Calculated properties

We ran DFT-r2SCAN on Sr2CuOsO6 (I4/m) and found that its TC is 163 K, its magnetic ordering temperature in the mean-field approximation is 208 K, its TCW is 78 K and its magnon bandwidth is 159 meV. In the lab, Sr2CuOsO6 (I4/m) shows a Curie-Weiss temperature of -40 K (from a Curie–Weiss fit). When In2CrZr2Se6 (C2/m) is calculated with r²SCAN+rVV10, the maximum spin moment within an atomic sphere is 3.39 μB. When Y2O2Te (P6_3/mmc) is calculated with r²SCAN shifted to the HSE06 gap with spin–orbit coupling, the RI (long-wavelength limit) is 2.44, the optical permittivity ε_opt is 5.96, the refractive index at a wavelength of 589 nm is 2.60, the birefringence Δn at long wavelengths is 0.096, the birefringence at 589 nm is 0.078 and the direct absorption onset at α = 1 μm⁻¹ is 2.21 eV. We ran DFT-r2SCAN on MnCoNi4 (Pmmm) and found that its ΔEf is -0.06 eV per atom. When TlSrGaF6 (P312) is calculated with DFT-HSE06, the calculated direct band gap is 6.34 eV, the calculated band gap including spin-orbit coupling is 5.98 eV and the calculated Eg^dir (with SOC) is 6.13 eV. We ran DFT-r2SCAN on Ag2W2O7 (P-1) and found that its stiffness matrix element C44 is 32.1 GPa, its stiffness matrix element C55 is 29.9 GPa, its stiffness matrix element C66 is 21.8 GPa, its stiffness matrix element C14 is 11.1 GPa, its stiffness matrix element C15 is 7.3 GPa and its stiffness matrix element C16 is 3.0 GPa. We ran DFT-HSE06 on NaBa4Re3O12 (Im-3m) and found that its calculated band gap including spin-orbit coupling is 1.50 eV. When Ni2FeAsO6 (R3) is calculated with r²SCAN+U, the pressure derivative of the band gap is 1.4 meV/GPa, the calculated hydrostatic deformation potential of the gap (dE_g/dlnV) is -0.30 eV, the calculated direct band gap deformation potential ∂Eg,dir/∂ln V is -0.28 eV, the slope of ln(magnetic moment) vs. ln(volume) is 0.06 and the bulk modulus of elasticity is 206 GPa.